Computed values

Task: estimate the PBE result for CuO (P4$_2$/mmc) (pressurized to 4 GPa).
Answer: volume 11 Å³ per atom
In the lab, CuO (C2/c) at ambient pressure shows a volume of 9.85 Å³/atom (diffraction).

Q: What does PBE give for a two-dimensional structure of ordered In$_{0.5}$Ga$_{0.5}$S (uniaxial strain of +1% parallel to the shortest primitive vector, no Poisson relaxation) (remark: doubtful)?
A: The shortest distance from Ga to its first shell of neighbours is 2.336 Å.

Task: estimate the SevenNet-l3i5 (machine-learned potential) result for LaMoSb$_3$ (Pbcm).
Answer: shear modulus (Hill average) 27.60 GPa and Young's modulus (Hill average) 72.94 GPa

Task: estimate the PBEsol result for CoAgAl$_2$ (P4/mmm) (-3% (001) biaxial strain).
Answer: volume 13 Å³ per atom

Q: What does PBEsol give for marcasite RuP$_2$ (+3% uniaxial deformation along [100]) (remark: without LO-TO splitting)?
A: The highest zone-center phonon is 499 cm⁻¹.

Task: estimate the SevenNet-l3i5 (machine-learned potential) result for NiPd (Pm-3m) (remark: doubtful: the cell is unstable against strain in DFT).
Answer: elastic constant C11 133.4 GPa, elastic constant C12 165.5 GPa and elastic constant C44 94.37 GPa

Task: estimate the PBEsol result for Zr3GeO8 (Pmmm).
Answer: volume 10 Å³ per atom
Experimentally, Zr3GeO8 (I-42m) has a volume of 10.91 Å³/atom (diffraction).

Task: estimate the PBE result for Hf3N2 (R3m) (+1.5% biaxial strain in the (0001) plane, other dimensions held).
Answer: density of states within about 0.2 eV of the Fermi level 0.624 states/eV per atom and mean in-plane stress, positive in tension 6.438 GPa

Task: estimate the PBEsol result for Ti$_4$CN$_3$ (Pm-3m) (+1% uniaxial deformation along [110]).
Answer: density of states within about 0.2 eV of the Fermi level 0.364 states/eV per atom, energy relative to the unstrained cell 1.339 meV/atom and uniaxial stress, positive in tension 4.675 GPa

Q: What does GFN1-xTB (tight binding) give for ordered Ga$_{0.25}$Al$_{0.75}$P$_{0.25}$As$_{0.75}$ (Cm)?
A: The volume is 22 Å³ per atom.

Task: estimate the rev-vdW-DF2 result for ordered GeS$_{0.25}$Se$_{0.25}$Te$_{0.5}$ (Pm) (biaxially strained by -3% in the (001) plane, cell otherwise fixed).
Answer: mean distance to the nearest neighbour 2.565 Å, shortest distance from Te to its first shell of neighbours 2.743 Å and longest distance from Te to its first shell of neighbours 2.875 Å

Q: What does PBEsol give for HfSnO$_4$ (Cmmm) (+1.6% (010) biaxial strain) (remark: without LO-TO splitting)?
A: The highest zone-center phonon is 737 cm⁻¹.

Q: What does r²SCAN give for PbRuO$_3$ (Pm-3m) (remark: doubtful)?
A: The magnetic moment is 0.4 μB per atom.

Q: What does MS2 give for CdSn$_3$S$_4$ (R-3m) (+3% uniaxial deformation along [0001]) (remark: doubtful: the gap is so narrow that the bands may be crossed or inverted)?
A: The calculated smallest direct gap is 0.228 eV.

Task: estimate the revPBE result for Ru3NiSi4 (Pm) (on the lattice of Pt3NiSi4).
Answer: calculated band gap 0.0 eV

Q: What does HSE06 give for a two-dimensional structure of Bi$_2$Se$_3$?
A: The ionization energy is 6.3 eV.

Task: estimate the PBEsol result for AgCd$_2$AlTe$_4$ (Pm).
Answer: volume 32 Å³ per atom

Q: What does PBEsol give for ZrTiCu2 (Amm2) (-1.6% biaxial strain in the (100) plane)?
A: The lattice constant a is 4.102 Å, the lattice constant b is 2.974 Å, the lattice constant c is 10.05 Å, the density is 7.214 g/cm³, the mean distance to the nearest neighbour is 2.582 Å and the shortest distance from Zr to its first shell of neighbours is 2.683 Å.

Task: estimate the MACE-MPA-0 (machine-learned potential) result for TiSi3C4 (P3m1) (remark: without LO-TO splitting).
Answer: highest zone-center phonon 845 cm⁻¹

Task: estimate the PBE result for ordered Ga$_{1.5}$Al$_{0.5}$O$_3$ (R3).
Answer: electron effective mass 0.28 electron masses

Task: estimate the PBEsol result for MgAlPO5 (P21/c).
Answer: shortest distance from P to its first shell of neighbours 1.538 Å and longest distance from P to its first shell of neighbours 1.548 Å

Q: What does PBE+D3(BJ)+SOC give for ordered Ga$_{0.5}$Al$_{0.5}$N (P3m1)?
A: The calculated band gap is 2.8 eV.

Q: What does LDA give for a two-dimensional structure of TaSe$_2$ (at the lattice parameters of TaS$_2$)?
A: The density of states within about 0.2 eV of the Fermi level is 0.621 states/eV per atom.

Q: What does AM05 give for marcasite-type RuSb$_2$?
A: The volume is 21 Å³ per atom.
Experimentally, it has a volume of 21.05 Å³/atom (diffraction).

Q: What does PBEsol give for TaSi$_2$CGe$_2$ (P3m1)?
A: The density of states within about 0.2 eV of the Fermi level is 0.339 states/eV per atom.

Q: What does r²SCAN give for ordered SnS$_{0.5}$Se$_{0.25}$Te$_{0.25}$ (Pm) (remark: doubtful: it includes the strain energy of another functional's geometry)?
A: The formation energy is -0.4 eV per atom.

Q: What does PBE0@PBE give for Hg$_2$ZnTe$_3$ (C2) (+1% (001) biaxial strain)?
A: The calculated smallest direct gap is 1.968 eV.

Q: What does PBE give for ordered Mg$_{0.5}$Zn$_{0.5}$O (F-43m)?
A: The volume is 12 Å³ per atom.

Q: What does PBE+D4 give for a two-dimensional structure of As$_2$S$_3$?
A: The ionization energy is 5.7 eV.

Q: What does GFN1-xTB (tight binding) give for ordered AlSb$_{0.25}$P$_{0.75}$ (P-43m) (ε = +2% along [001], all other strain components zero)?
A: The lowest optical phonon at the zone centre (negative if imaginary) is 78.39 cm⁻¹.

Task: estimate the B3LYP result for PbGe$_3$Se$_4$ (Pm) (-1.5% (001) biaxial strain).
Answer: calculated band gap 1.5 eV

Task: estimate the PBE+D3 result for Cu$_3$PS$_4$ (Pm) (remark: doubtful: it includes the strain energy of another functional's geometry).
Answer: energy relative to the Pmn21 order 118.5 meV/atom